Simulation summary

According to DFT-r2SCAN, Fe13Zr2O20 (I-4) has an energy of formation of -1.88 eV/atom.
At the DFT-r2SCAN level, ThFe₁₂O₂₀ (F23) shows a shear modulus of 28 GPa and a Young's modulus of 72 GPa.
According to DFT-r2SCAN, RuInO₄ (P2/c) has a volume of 11.6 Å³/atom.
According to DFT-r2SCAN, MgCu₆O₈ (Fm3̄m) has a volume of 12.2 Å³/atom.
According to DFT-r2SCAN, the (0001) surface of Ir₂YBa₄LiO₁₂ (R3̄m) (remark: may be polar) has a surface energy of 0.79 J/m2.
According to r2SCAN+rVV10, NbGaCoS₅ (P2₁/m) has a volume of 19.0 Å³/atom.
According to DFT-r2SCAN, CuNiV₂Si₂ (Pmc2₁) has a bulk modulus of 152 GPa.
According to r2SCAN+rVV10, BaAl₂O₇B₂ (R32) has a net moment of 0.00 μB/atom.
At the r2SCAN+U level, CoSrO₂ (Fdd2) shows a volume of 14.0 Å³/atom.
At the DFT-r2SCAN level, Sr₂C₂O₆ (Cmmm) shows a volume of 14.7 Å³/atom. As measured, Sr2C2O6 (Pnma) has a volume of 12.84 Å³/atom (diffraction).
According to DFT-r2SCAN, Y5N4 (R-3m) has an energy of formation of -1.58 eV/atom.
According to r2SCAN+rVV10, Sb2SiS5 (C2/c) has a net moment of 0.00 μB/atom.